First-principles data

| Formula | Symmetry | Case | Theory | Remark | Result | lab value |
|---|---|---|---|---|---|---|
| ordered Mg0.5Cd0.5Se | R3m, #160 | biaxial ε∥ = +1%, (10-10) plane | DFT-PBE | doubtful | mean clamped-ion dielectric constant 5.941; polarization-averaged long-wavelength refractive index 2.437 | - |
| PdSb2S6 | C2/m, #12 | - | DFT (LDA) | - | E_form -0.3 eV atom⁻¹ | - |
| rock-salt MgTe | - | -2% uniaxial deformation along [111] | GW (G₀W₀@PBEsol) | - | calculated band-gap energy 1.0 eV | unstrained MgTe (phase not stated): band gap = 3.5 eV (approximate) |
| Hf2CoRu3Si4 | C222, #21 | - | PET-OMat-S (machine-learned potential) | - | E_form -0.7 eV atom⁻¹ | - |
| Pb3Si3WO12 | R3 | - | DFT-PBEsol | - | E_form -2.2 eV atom⁻¹ | - |
| PbSnO3 | Amm2, #38 | - | B3LYP | - | calculated minimum vertical band gap 3.963 eV | PbSnO3 (Fd-3m): band gap = 2.8 eV (powder, UV-vis diffuse reflectance) |
| PdS | P63/mmc, #194 | - | DFT-PBEsol | - | calculated band-gap energy 0.0 eV | PdS (P42/m): band gap = 1.6 eV (approximate, n-type) |
| Sn3As4 | P63/m, #176 | - | DFT-PBEsol | - | E_form 0.2 eV atom⁻¹ | - |
| V3InO6 | R3, #146 | spin polarization neglected | DFT-PBE | - | unit-cell edge length a 6.050 Å; unit cell dimension c 21.51 Å; density 2.656 g/cm^3; avg. NN distance rNN 1.770 Å | - |
| CoNi2Si6 | Immm, #71 | at p = 10 GPa | DFT-r2SCAN | - | unit-cell edge length a 3.713 Å; b-axis length 5.263 Å; unit cell dimension c 11.13 Å; density 5.265 g/cm^3; avg. NN distance rNN 2.264 Å; shortest Ni–neighbor distance in the first coordination shell 2.279 Å | - |
| FePtNi6 | P4/mmm, #123 | -0.75% uniaxial deformation along [001] | DFT-PBE | - | calculated band-gap energy 0.0 eV | - |
| tetragonal Cu2S | - | +0.5% uniaxial deformation along [110] | PET-OMat-S (machine-learned potential) | without LO-TO splitting | highest optical phonon frequency at Γ 310 cm-1 | - |
| BP | P63/mmc, #194 | at p = 3 GPa | DFT (LDA) | - | average volume per atom 14 Å3/atom | BP (F-43m) at ambient pressure: volume = 11.68 Å³/atom (diffraction) |
| Ge2ZrTiO6 | I4mm, #107 | at p = 10 GPa | DFT-r2SCAN | - | calculated minimum vertical band gap 2.511 eV | - |
| Ba2Zn3As2O2 | I4/mmm, #139 | biaxial ε∥ = -3%, (100) plane | PET-MAD-S 1.6 (machine-learned potential) | - | average volume per atom 18 Å3/atom | - |
| CuNiSeTe | R3m, #160 | - | PET-OMat-S (machine-learned potential) | - | lowest zone-center optical phonon frequency (negative if imaginary) 69.00 cm-1 | - |